(310)-oriented MgNY3 surface (Pm-3m, No. 221) by r²SCAN => surface energy 1.27 J/m2
NaS2Tm (R-3m, No. 166) by r2SCAN+rVV10 => density 4.94 g/cm³, energy above competing phases -179 meV/atom
BiF48Pb7Rb24 (P1, No. 1) by r²SCAN => density 4.76 g/cm³, energy above competing phases 22 meV/atom, cohesive energy 3.75 eV/atom
TiRuO4 (Cmmm), (130) surface by r²SCAN => surface energy 1.19 J/m2
(20-1)-oriented In31RhS32Te16 surface (Cm, No. 8) by r²SCAN (remark: may be polar) => surface energy 0.44 J/m2
Sr3SnCl8 (I4/mmm) by HSE => calculated band gap 4.68 eV
(001)-oriented Ge2NdNi2 surface (I4/mmm, No. 139), NSP calculation by r²SCAN => surface energy 1.43 J/m2
Sr3MgTe4 (P4/mmm) by G0W0@r2SCAN (with r2SCAN's spin-orbit coupling added) => calculated least direct gap by G0W0 with spin-orbit coupling 2.58 eV, calculated excess of the least direct gap over the band gap by G0W0 with spin-orbit coupling 0.00 eV
O14Sr5W3 (Aea2, No. 41) by r²SCAN => volume 14.3 Å³/atom
FIn16O24 (R-3, No. 148), NSP calculation by r2SCAN+rVV10 => density 7.10 g/cm³, cohesive energy 4.58 eV/atom, states at Fermi level 0.456 per eV per atom
fluorite-type F2Mn by r²SCAN => formation energy -2.86 eV/atom; vs measured: F2Mn (P42/mnm): formation enthalpy = -189 kcal/mol (single crystal, 298 K)
(20-21)-oriented Ga2InPd3 surface (P6/mmm, No. 191) by r²SCAN => work function 4.35 eV
CaFeO6Re (Pc, No. 7) by HSE => volume 12.0 Å³/atom
NpAl3 (Pm-3m) by r²SCAN => largest atomic moment 3.54 μB, magnetisation 0.00 T, size of the spin polarisation at Fermi level 0.00 %, lead of parallel spins over the best other order -125 meV per magnetic atom; vs measured: ordered moment = 1.3 μB (polycrystal, for Np, neutron diffraction and 237Np Mössbauer spectroscopy)
CdInPS (R3m, No. 160), point defect V_S^0, S-rich limit by r2SCAN+rVV10 => formation energy 3.10 eV
C2MgNa2O6 (R-3, No. 148) by r²SCAN => depth of the self-trapped hole's level 2.45 eV, hole self-trapping energy 1.146 eV
La2O7Zr2 pyrochlore by r2SCAN+rVV10 => formation energy -3.85 eV/atom; vs measured: formation enthalpy = -4102 kJ/mol (powder, 298 K, high-temperature oxide melt drop solution calorimetry)
cristobalite-type AsBO4 by HSE => volume 11.6 Å³/atom; vs measured: volume = 11.26 Å³/atom (diffraction)
RhYZn2 (Cmcm, No. 63) by r²SCAN => volume 17.8 Å³/atom
RuTi3 (Immm, No. 71) by r²SCAN => net magnetic moment 0.00 μB/atom
(100)-oriented Au3Ga8Tb3 surface (Immm, No. 71) by r²SCAN => surface energy 1.04 J/m2
Bi8Se3 (R-3m, No. 166) by r2SCAN+rVV10 => mean surface energy of the equilibrium shape 0.39 J/m², share of the equilibrium shape on its main form of face 45 %, flatness of the equilibrium shape 1.84, elongation of the equilibrium shape 1, formation energy of a 5 nm particle -0.077 eV per atom
(111)-oriented Nb3Ni surface (Pm-3n, No. 223) by r²SCAN (remark: on (111), next to Nb) => barrier to splitting adsorbed CH4 in r2SCAN 0.51 eV, barrier to splitting gaseous CH4 in r2SCAN 0.25 eV, energy of CH4's fragments side by side in r2SCAN -0.85 eV, transition-state energy for splitting CH4 in r2SCAN 0.25 eV
RhSn4Sr (Cmcm, No. 63) by r2SCAN+rVV10 => volume 24.7 Å³/atom
(210)-oriented BiPdS surface (P213, No. 198) by RPBE => surface energy 0.44 J/m2
Co2MnAl (Fm-3m) by r²SCAN => spin polarisation of the current, negative for the minority spin 52 %, lowest plasma frequency of any direction 2.24 eV, highest plasma frequency of any direction 2.24 eV, resistivity times mean free path 26.3 10⁻¹⁶ Ω m², resistivity times mean free path, along the best axis 26.3 10⁻¹⁶ Ω m², resistivity times mean free path, along the worst axis 26.3 10⁻¹⁶ Ω m²
PaScTc2 (Fm-3m, No. 225) by r2SCAN+rVV10 => bulk modulus 170 GPa
BaP2 (P21/c) by r²SCAN => formation energy -1.00 eV/atom
FeSe2 (P1, No. 1) by r²SCAN => density 5.00 g/cm³, cohesive energy 3.39 eV/atom, states at Fermi level 0.317 per eV per atom; vs measured: FeSe2 (ferroselite, Pnnm): density = 7.134 g/cm³ (298 K, X-ray cell volume)
(221)-oriented L12 AuCu3 surface by r²SCAN => work function 4.69 eV
N2Ti2Y (Immm, No. 71) by r²SCAN => bulk modulus 161 GPa
GaN2Y3 (P63/mmc, No. 194) by HSE => formation energy -1.35 eV/atom